Calculated properties

Experiment gives Sc (P63/mmc) a resistivity of 64.2 μΩ cm (α, hcp (A3), in the basal plane, 298 K) and a resistivity of 30 μΩ cm (hcp, along c, 298 K). PBEsol gives hcp Sc (P63/mmc) a ρ$_{ph}$(300 K) in the ab plane of 62.75 μΩ-cm, a c-axis electron-phonon resistivity at 300 K of 24.79 μΩ-cm, an electron-phonon coupling constant λ of 0.504 and an electron mean free path λ (300 K) of 2.270 nm.

Experimentally, InTi2C (P63/mmc) has a resistivity of 20 μΩ cm (polycrystal, 295 K) and a resistivity of 20 μΩ cm (300 K). r2SCAN gives InTi$_{2}$C MAX phase a ρ$_{ph}$(300 K) in the ab plane of 8.711 μΩ-cm, a c-axis electron-phonon resistivity at 300 K of 42.67 μΩ-cm, an electron-phonon coupling constant λ of 0.136 and an electron mean free path λ (300 K) of 18.41 nm.

PBEsol predicts that Pt2Ga3 (P-3m1) (+1.5% biaxial strain in the (0001) plane) has a ρ$_{ph}$(300 K) in the ab plane of 14.78 μΩ-cm, a c-axis electron-phonon resistivity at 300 K of 25.03 μΩ-cm, an electron-phonon coupling constant λ of 0.410 and an electron mean free path λ (300 K) of 10.46 nm.

As measured, unstrained Zn (P63/mmc) has a resistivity of 5.83 μΩ cm (single crystal, along c, 273 K) and an electron–phonon coupling constant of 0.38 (by McMillan's formula, from measured Tc with mu* = 0.13). As measured, unstrained Zn (hcp, P63/mmc) has a resistivity of 5.83 μΩ cm (in the basal plane, 298 K). PBEsol predicts that hcp zinc ((0001) plane strained biaxially by -2.4%) has a ρ$_{ph}$(300 K) in the ab plane of 8.769 μΩ-cm, a c-axis electron-phonon resistivity at 300 K of 12.02 μΩ-cm, an electron-phonon coupling constant λ of 0.724 and an electron mean free path λ (300 K) of 10.26 nm.

As measured, unstrained PdTe (NiAs-type hexagonal, P63/mmc) has a resistivity of 61.7 μΩ cm (single crystal, 300 K, four-probe resistivity). As measured, unstrained PdTe (P63/mmc) has an electron–phonon coupling constant of 0.7 (polycrystal, by McMillan's formula, McMillan formula from Tc and a Debye temperature of 200 K). PBEsol gives kotulskite (PdTe) (P63/mmc) (-0.75% biaxial strain in the (0001) plane) a ρ$_{ph}$(300 K) in the ab plane of 26.21 μΩ-cm, a c-axis electron-phonon resistivity at 300 K of 16.87 μΩ-cm, an electron-phonon coupling constant λ of 0.637 and an electron mean free path λ (300 K) of 5.594 nm.

PBEsol gives tetragonal tungsten titanium carbide (WTiC) (#119) (fixed WMoC cell) a ρ$_{ph}$(300 K) in the ab plane of 43.29 μΩ-cm, a c-axis electron-phonon resistivity at 300 K of 105.3 μΩ-cm, an electron-phonon coupling constant λ of 0.455 and an electron mean free path λ (300 K) of 3.898 nm.

In experiments on unstrained AlTi2C (P63/mmc), the resistivity is 22.6 μΩ cm (298 K, electrical conductivity) and the resistivity is 36 μΩ cm (295 K). r2SCAN predicts that 211 MAX phase AlTi$_{2}$C ((0001) plane strained biaxially by +1.5%) has a ρ$_{ph}$(300 K) in the ab plane of 8.986 μΩ-cm, a c-axis electron-phonon resistivity at 300 K of 33.66 μΩ-cm, an electron-phonon coupling constant λ of 0.167 and an electron mean free path λ (300 K) of 14.84 nm.

Experimentally, unstrained ZrN (Fm-3m) has a resistivity of 21.1 μΩ cm (298 K) and an electron–phonon coupling constant of 0.6266 (by McMillan's formula). Experimentally, unstrained ZrN (fcc, Fm-3m) has a resistivity of 21 μΩ cm. r2SCAN gives rock salt zirconium nitride (ε$_{biax}$ = +3.6% in the (001) plane, all other strains zero) a ρ$_{ph}$(300 K) in the ab plane of 25.92 μΩ-cm, a c-axis electron-phonon resistivity at 300 K of 17.46 μΩ-cm, an electron-phonon coupling constant λ of 1.135 and an electron mean free path λ (300 K) of 3.256 nm.

Experimentally, unstrained W (Im-3m) has an electron–phonon coupling constant of 0.28 (empirical, from tunnelling, Tc and specific heat). Experimentally, unstrained W (bcc, Im-3m) has a resistivity of 5.65 μΩ cm (293 K). Experimentally, unstrained W (body-centered cubic, Im-3m) has a resistivity of 5.5 μΩ cm. PBEsol predicts that W (Im-3m) (-3% biaxial strain in the (001) plane) has a ρ$_{ph}$(300 K) in the ab plane of 4.742 μΩ-cm, a c-axis electron-phonon resistivity at 300 K of 5.174 μΩ-cm, an electron-phonon coupling constant λ of 0.331 and an electron mean free path λ (300 K) of 16.26 nm.

As measured, TiAl3 (I4/mmm) has a resistivity of 20 μΩ cm (film, approximate value). r2SCAN predicts that D022 TiAl3 (I4/mmm) has a ρ$_{ph}$(300 K) in the ab plane of 9.278 μΩ-cm, a c-axis electron-phonon resistivity at 300 K of 10.11 μΩ-cm, an electron-phonon coupling constant λ of 0.169 and an electron mean free path λ (300 K) of 15.99 nm.

Experimentally, TaB2 (P6/mmm) has a resistivity of 37 μΩ cm (hexagonal) and a resistivity of 14 μΩ cm (295 K, handbook value). PBEsol predicts that hexagonal tantalum diboride (remark: doubtful) has a ρ$_{ph}$(300 K) in the ab plane of 9.599 μΩ-cm, a c-axis electron-phonon resistivity at 300 K of 9.451 μΩ-cm and an electron-phonon coupling constant λ of 0.864.

PBEsol predicts that TiCd (P4/nmm) (+1% biaxial strain in the (001) plane) has a ρ$_{ph}$(300 K) in the ab plane of 21.93 μΩ-cm, a c-axis electron-phonon resistivity at 300 K of 26.85 μΩ-cm, an electron-phonon coupling constant λ of 0.370 and an electron mean free path λ (300 K) of 8.833 nm.

r2SCAN predicts that hexagonal molybdenum titanium nitride (MoTiN$_{2}$) (#187) (fixed HfTiN$_{2}$ cell) (remark: doubtful) has a ρ$_{ph}$(300 K) in the ab plane of 97.08 μΩ-cm, a c-axis electron-phonon resistivity at 300 K of 112.0 μΩ-cm, an electron-phonon coupling constant λ of 1.568 and an electron mean free path λ (300 K) of 1.021 nm.

In experiments on Hf (P63/mmc) at ambient pressure, the electron–phonon coupling constant is 0.34 (empirical, from tunnelling, Tc and specific heat). In experiments on Hf (hexagonal, P63/mmc) at ambient pressure, the resistivity is 32 μΩ cm (single crystal, in the basal plane, 273 K) and the resistivity is 32.7 μΩ cm (single crystal, along c, 273 K). r2SCAN predicts that α-hafnium (2 GPa) has a ρ$_{ph}$(300 K) in the ab plane of 27.20 μΩ-cm, a c-axis electron-phonon resistivity at 300 K of 25.35 μΩ-cm, an electron-phonon coupling constant λ of 0.381 and an electron mean free path λ (300 K) of 5.668 nm.

When unstrained Li (Im-3m) is measured, the resistivity is 8.55 μΩ cm (DC). When unstrained Li (phase not stated) is measured, the electron–phonon coupling constant is 0.25 (point-contact (transport-like) lambda, free-electron model, point-contact spectroscopy). PBEsol predicts that Li (Im-3m) (-2.25% biaxial strain in the (111) plane) (remark: doubtful: differences from other cells or methods may come from unequal k-meshes, smearings or other settings) has a ρ$_{ph}$(300 K) in the ab plane of 11.20 μΩ-cm, a c-axis electron-phonon resistivity at 300 K of 12.68 μΩ-cm, an electron-phonon coupling constant λ of 0.501 and an electron mean free path λ (300 K) of 10.90 nm.

PBEsol predicts that tetragonal yttrium rhodium silicide (YRh$_{2}$Si$_{2}$) (#139) has a ρ$_{ph}$(300 K) in the ab plane of 24.03 μΩ-cm, a c-axis electron-phonon resistivity at 300 K of 11.10 μΩ-cm, an electron-phonon coupling constant λ of 0.290 and an electron mean free path λ (300 K) of 10.24 nm.

In the lab, unstrained Ti2AlN (P63/mmc) shows a resistivity of 25 μΩ cm (300 K, residual resistivity ratio 8.6) and a resistivity of 39 μΩ cm (295 K). PBEsol predicts that Ti2AlN (P63/mmc) (-3% biaxial strain in the (0001) plane) has a ρ$_{ph}$(300 K) in the ab plane of 14.68 μΩ-cm, a c-axis electron-phonon resistivity at 300 K of 21.45 μΩ-cm, an electron-phonon coupling constant λ of 0.248 and an electron mean free path λ (300 K) of 9.137 nm.

As measured, unstrained YC2 (I4/mmm) has a resistivity of 30 μΩ cm. As measured, unstrained YC2 (tetragonal, I4/mmm) has a resistivity of 89 μΩ cm. PBEsol predicts that tetragonal yttrium dicarbide (#139) (-2% [001] uniaxial strain) (remark: doubtful) has a ρ$_{ph}$(300 K) in the ab plane of 16.61 μΩ-cm, a c-axis electron-phonon resistivity at 300 K of 8.817 μΩ-cm, an electron-phonon coupling constant λ of 0.562 and an electron mean free path λ (300 K) of 8.184 nm.

As measured, Y (P63/mmc) at ambient pressure has a resistivity of 72.5 μΩ cm (single crystal, in the basal plane, 298 K). As measured, Y (α, P63/mmc) at ambient pressure has an electron–phonon coupling constant of 0.3. As measured, Y (α, hcp, P63/mmc) at ambient pressure has a resistivity of 35 μΩ cm (along c, 298 K). r2SCAN predicts that hcp yttrium (1.5 GPa) has a ρ$_{ph}$(300 K) in the ab plane of 91.17 μΩ-cm, a c-axis electron-phonon resistivity at 300 K of 37.04 μΩ-cm, an electron-phonon coupling constant λ of 0.776 and an electron mean free path λ (300 K) of 1.896 nm.

Measurements on unstrained TaC (Fm-3m) find a resistivity of 25 μΩ cm (298 K) and an electron–phonon coupling constant of 0.62. Measurements on unstrained TaC (cubic (A1), Fm-3m) find a resistivity of 25 μΩ cm. r2SCAN gives rock salt tantalum carbide (+2.4% [001] uniaxial strain) a ρ$_{ph}$(300 K) in the ab plane of 20.33 μΩ-cm, a c-axis electron-phonon resistivity at 300 K of 38.26 μΩ-cm, an electron-phonon coupling constant λ of 1.244 and an electron mean free path λ (300 K) of 3.094 nm.

PBEsol gives tetragonal tungsten molybdenum carbide (WMoC) (#119) a ρ$_{ph}$(300 K) in the ab plane of 20.15 μΩ-cm, a c-axis electron-phonon resistivity at 300 K of 25.20 μΩ-cm, an electron-phonon coupling constant λ of 0.457, an electron mean free path λ (300 K) of 5.883 nm and a lowest q = 0 optical phonon frequency ν$_{opt}$ (minus sign if imaginary) of 131.9 cm^-1.

r2SCAN predicts that tetragonal W$_{2}$GeSi$_{3}$ (#99) has a ρ$_{ph}$(300 K) in the ab plane of 14.21 μΩ-cm, a c-axis electron-phonon resistivity at 300 K of 9.651 μΩ-cm, an electron-phonon coupling constant λ of 0.087 and an electron mean free path λ (300 K) of 43.53 nm.

As measured, CaSi2 (3-layer polytype, R-3m) at ambient pressure has a resistivity of 33.2 μΩ cm (polycrystal, 273 K). r2SCAN gives 3R-calcium disilicide (#166) (4 GPa) (remark: doubtful) a ρ$_{ph}$(300 K) in the ab plane of 44.95 μΩ-cm, a c-axis electron-phonon resistivity at 300 K of 30.42 μΩ-cm, an electron-phonon coupling constant λ of 0.156 and an electron mean free path λ (300 K) of 15.56 nm.

When unstrained Ni3Si (Pm-3m) is measured, the resistivity is 93 μΩ cm (293 K). PBEsol predicts that beta1-trinickel silicide (-0.8% [111] uniaxial strain) (remark: doubtful) has a ρ$_{ph}$(300 K) in the ab plane of 36.35 μΩ-cm, a c-axis electron-phonon resistivity at 300 K of 35.36 μΩ-cm, an electron-phonon coupling constant λ of 0.109 and an electron mean free path λ (300 K) of 10.83 nm.